compound, symmetry, system, method, remark, volume [Å³ per atom], observed
CuAuPd, "I4mm, no. 107", -, GGA-PBEsol, -, 14, -
Ti3C2P, "P63/mmc, no. 194", -, HSE12s, -, 11, -
ScCaGe2, "Amm2, no. 38", -, GGA-PBEsol, -, 21, -
kesterite NiCu2GeS4, -, -, GGA-PBEsol, -, 17, -
In3Al2N4As, R3m, -2% biaxial strain in the (10-10) plane, r²SCAN, -, 15, -
LiHSe, "Cc, no. 9", -, PET-MAD-S 1.6+D3(BJ) (machine-learned potential), -, 18, -
Cu8Ag, "I4/mmm, no. 139", "biaxial ε∥ = +1.6%, (001) plane", r²SCAN, -, 12, -
Al2NP, Cm, -, r²SCAN, -, 15, -
Ga4Ti2Lu, "I4/mmm, no. 139", -, HSE, -, 17, -
Pb2Ag2S3, "C2/m, no. 12", -, HSE, -, 26, -
MoNbW2C2, Pm, -, GGA-PBEsol, -, 13, -
Mg3N2, P63/mmc, +3% biaxial strain in the (0001) plane, r²SCAN, -, 13, -
β-BeO, -, -, MN15, -, 7, volume 6.97 Å³/atom (diffraction)
Hf2ZrSSe5, "P3m1, no. 156", uniaxial strain ε = -0.5% along [11-20], r2SCAN+rVV10, -, 25, -
YSI, "Pmmn, no. 59", -, PET-OMAD-S+D3(BJ) (machine-learned potential), doubtful: it relaxed to a cell whose proportions differ from the given one's by over 8%, 30, -
ferroelectric TaLiO3, -, "biaxial ε∥ = +4.5%, (0001) plane", vdW-DF-cx, -, 11, "unstrained TaLiO3 (R3c): volume 10.57 Å³/atom (293 K, diffraction)"
W3P2N, "R32, no. 155", -, GGA-PBEsol, -, 13, -
PtB, "I41/amd, no. 141", -, HSE, -, 11, PtB (P63/mmc): volume 9.91 Å³/atom (diffraction)
B19 RhMo, -, -, GGA-PBEsol, -, 14, -
V3Ni2, I4/mmm, -1% uniaxial strain along [001], BLYP, -, 13, -
AlRhPd2, "P4/mmm, no. 123", -, r2SCAN+rVV10, -, 14, -
Au2Sr2AsP, "Amm2, no. 38", -, PET-OMat-S (machine-learned potential), -, 26, -
Al3Cu2, "P-3m1, no. 164", -, r²SCAN, -, 15, -
RuW3, "Immm, no. 71", -, GGA-PBEsol, -, 15, -